First-principles data

At the LDA level, alpha-magnesium antimonide (constrained to the Mg3Bi2 lattice) (remark: without LO-TO splitting) shows a top zone-centre optical mode of 232 cm⁻¹.
At the PBE level, NdFeAgSi3 [P-6m2] shows a heat of formation of -0.22 eV/atom.
At the MACE-MPA-0 (machine-learned potential) level, ZnCuO2 [P3m1] shows an elastic stiffness coefficient c44 of 20.03 GPa, a VRH Poisson's ratio of 0.411, a polycrystalline P-wave velocity of 5.350 km/s, a transverse sound velocity v_t of the polycrystalline aggregate of 2.082 km/s and an elastic Debye temperature θ_D of 306.5 K.
At the PBEsol level, EuTiO3 [Pm-3m] (+1.5% biaxial strain in the (001) plane) shows a maximum local spin moment of 6.496 Bohr magnetons, an energy difference ΔE with respect to the unstrained lattice of 5.977 meV/atom and a ⟨σ_∥⟩ (tension positive) of 5.653 GPa.
At the PBEsol level, Cu2AsCl [P3m1] (-1% (0001) biaxial strain) shows a density of states within about 0.2 eV of the Fermi energy of 0.358 states/eV per atom, an average band velocity magnitude at E_F of 5.152 10⁵ m/s, an energy difference ΔE with respect to the unstrained lattice of 1.096 meV/atom and a ⟨σ_∥⟩ (tension positive) of -0.924 GPa.
At the PBEsol level, ordered Ge0.75Si0.25O2 [Cmmm] (remark: without LO-TO splitting) shows a top zone-centre optical mode of 845 cm⁻¹.
At the PET-OMat-S (machine-learned potential) level, CdZnW2O8 [P2] (-3% uniaxial strain along [010]) shows an energy difference ΔE with respect to the unstrained lattice of 3.712 meV/atom and a uniaxial tensile stress (negative in compression) of -3.291 GPa.
According to PBEsol, Al2SiO5 [C2/c] has a calculated direct band gap of 5.778 eV. In experiments on Al2SiO5 (Pnma), the band gap is 9.1 eV (single crystal, XPS valence edge plus core-level electron energy loss onset).
According to PBEsol, ordered Mo0.5W0.5N [P3m1] has a calculated electronic band gap of 0.00 eV.
According to PBEsol, Ni2MnGa [Fm-3m] (+1.5% uniaxial strain along [111], other dimensions held) has a total magnetic moment per atom of 1.02 μB per atom. When unstrained Ni2MnGa (Fm-3m) is measured, the saturation moment per atom is 1.05 μB.
At the PBE level, zinc metastannate [Ibam] shows a crystal density of 4.321 g cm⁻³, a mean nearest-neighbour (NN) spacing of 1.970 Å, a lattice parameter a of 10.44 Å, a unit-cell parameter b of 11.40 Å, a lattice constant c of 5.998 Å and an average of the 4 shortest interatomic distances from the Sn site of 1.962 Å.
At the PBE level, Nb2S5 [P2/m] (at 4 GPa) shows an atomic volume of 23.3 Å3/atom.
At the LDA level, ordered Zr0.5Hf0.5WSi2 [Pmm2] (under 4 GPa) shows an atomic volume of 15.4 Å3/atom.
At the PBE0@PBE level, fluorite-type silicon dioxide shows a calculated direct band gap of 4.388 eV. Experimentally, SiO2 (P42/mnm) has an optical gap of 8.75 eV (single crystal, 290 K, optical absorption threshold).
At the PBE level, LiNbO3 [C2/m] (-1.6% uniaxial strain along [100]) shows a reciprocal of the direction-averaged inverse hole effective mass of 1.442 mₑ.
At the PBEsol level, Fe4HgCaO8 [R3m] shows a density of states within about 0.4 eV of the Fermi energy of 0.509 states/eV per atom, a spin polarisation near the Fermi level of -22.55 % and a maximum local spin moment of 3.470 Bohr magnetons.
At the GFN1-xTB (tight binding) level, ordered MoS1.5Se0.5 [Cm] (remark: doubtful: it relaxed to a cell whose proportions differ from the given one's by over 8%) shows an atomic volume of 18.2 Å3/atom.
According to SevenNet-0 (machine-learned potential), Ni3CoSi4 [R3] has an atomic volume of 11.3 Å3/atom.
At the LDA level, NiAgCo6 [P-6m2] shows a total magnetic moment per atom of 1.33 μB per atom.
According to r2SCAN+rVV10, WTaSe4 [P-3m1] (+1% (0001) biaxial strain, out-of-plane dimension fixed) has a density of states within about 0.4 eV of the Fermi energy of 0.341 states/eV per atom.
According to PET-MAD-S 1.6 (machine-learned potential), HfZrN2 [P-6m2] (+2.4% uniaxial strain along [0001]) has an energy difference ΔE with respect to the unstrained lattice of 10.21 meV/atom and a uniaxial tensile stress (negative in compression) of 11.39 GPa.
At the PBEsol+U level, ordered Cd2MnS1.5Se1.5 [P3m1] (constrained to the Cd4Zn2S3Se3 lattice) shows an electron effective mass of 0.09 mₑ.
At the GW (G0W0 from PBE) level, Sr2OSe [R-3m] (constrained to the Sr2OTe lattice) shows a calculated direct band gap of 3.015 eV.
At the r²SCAN level, zinc-blende Si0.5Ge0.5 [F-43m] (remark: doubtful: it includes the strain energy of another functional's geometry) shows a relative total energy (Cc phase taken as zero) of 8.07 meV/atom.